DFT results

At the DFT-r2SCAN level, RbKBeI4 (space group P21/m) shows a r2SCAN Eg w/o SOC of 4.62 eV.
According to DFT-r2SCAN, tetragonal Li2GaAlSe4 (space group I-4) has a r2SCAN Eg w/o SOC of 3.14 eV.
According to DFT-r2SCAN, rhombohedral BaSiF (space group R-3m) has a r2SCAN Eg w/o SOC of 0.13 eV.
According to DFT-r2SCAN, monoclinic LiAgHfSe3 (space group P2_1/m) has a r2SCAN Eg w/o SOC of 1.36 eV.
At the DFT-r2SCAN level, MgCd2P2 (space group P-3m1) shows a r2SCAN Eg w/o SOC of 0.73 eV.
According to DFT-r2SCAN, Y2SnI2 (space group R-3m) has a r2SCAN Eg w/o SOC of 0.18 eV.
According to DFT-r2SCAN, BaBe2CdH8 (space group P-3m1) has a r2SCAN Eg w/o SOC of 3.87 eV.
According to DFT-r2SCAN, monoclinic C8H12N2S4 (space group P2_1/c) has a r2SCAN Eg w/o SOC of 3.94 eV.
At the DFT-r2SCAN level, tetragonal MgSc2Se4 (space group I-42d) shows a r2SCAN Eg w/o SOC of 1.35 eV. When MgSc2Se4 (Fd-3m) is measured, the band gap is 2.3 eV (powder, optical absorption).
According to DFT-r2SCAN, maricite-type AgMgVO4 has a r2SCAN Eg w/o SOC of 2.64 eV.
According to DFT-r2SCAN, rhombohedral Sr7ZrSi6O21 (space group R-3) has a r2SCAN Eg w/o SOC of 5.17 eV.
According to DFT-r2SCAN, tetragonal BaSrZr2O6 (space group P4/mmm) has a r2SCAN Eg w/o SOC of 3.81 eV.